* ordered SnS₀.₇₅Te₀.₂₅ (space group C2/c): PET-OMat-S (machine-learned potential) (remark: without LO-TO splitting) highest optical phonon frequency at Γ 211 cm^-1
* Sn₂ZrS₄Se₂ (space group C2/m): HSE06+D3 average distance from the Zr site to its 6 nearest neighbors 2.650 angstrom
* Pt₅Mg₂P₂ (space group P4/mmm): r2SCAN meta-GGA V/N 15.4 A^3/atom
* Ni₁₂Co₃Fe (space group P4/mmm): EAM (force field) second-order elastic constant C44 119.1 GPa, νH 0.307, longitudinal acoustic velocity (polycrystalline average) 5.610 km s⁻¹, polycrystalline transverse sound velocity 2.958 km s⁻¹, Debye temperature from elastic constants 442.9 K
* CoPtGeSi (space group Pm): SevenNet-0 (machine-learned potential) heat of formation -0.54 eV atom⁻¹
* GeSnSeTe (space group P6₃mc): rev-vdW-DF2 calculated bandgap energy 0.27 eV
* Ni2Ag2In5Bi (space group P3m1), -3% biaxial strain in the (0001) plane: r2SCAN meta-GGA lattice parameter a 4.400 angstrom, unit-cell edge length c 12.50 angstrom, calculated density 8.844 g/cm³, mean nearest-neighbour distance 2.723 angstrom, minimum first-shell distance around In 2.556 angstrom, longest In bond length in the first coordination shell 3.508 angstrom
* A15 IrTi₃, ε_[001] = +1%, uniaxial: r2SCAN meta-GGA V/N 15.6 A^3/atom [measured: unstrained IrTi3 (Pm-3n): volume 15.71 Å³/atom (diffraction)]
* Al₂FeV₃C₂ (space group P3m1): GGA-PBEsol DOS within ~0.2 eV of EF 0.538 states/eV per atom, electron spin polarization in an energy window around EF -12.61 %, largest local spin magnetic moment μ_spin 1.389 Bohr magnetons
* CrSCl (space group Pmmn), +0.5% biaxial strain parallel to (001): HSE06 hybrid DFT largest local spin magnetic moment μ_spin 2.837 Bohr magnetons
* Bi₂In₃Au₉Sb (space group R3), P = 4 GPa: SevenNet-l3i5 (machine-learned potential) V/N 22.3 A^3/atom
* Cu₄Y₂As₅ (space group I4/mmm): r²SCAN+rVV10 DOS within ~0.4 eV of EF 0.295 states/eV per atom
* ZrV3N4 (space group Cmmm): revTPSS (remark: doubtful) calculated bandgap energy 0.00 eV
* RuNbTi₂N₄ (space group P-6m2): r²SCAN+D3(BJ)-ATM DOS within ~0.2 eV of EF 0.492 states/eV per atom
* KLiCrO4 (space group I-4): HSE06 hybrid DFT calculated minimum direct energy gap 4.675 eV
* MgZr2Pt4Zn (space group R3m), R3m order with 25% unlike pairs: r2SCAN meta-GGA calculated density 12.76 g/cm³, mean nearest-neighbour distance 2.674 angstrom, lattice parameter a 4.571 angstrom, unit-cell edge length c 45.40 angstrom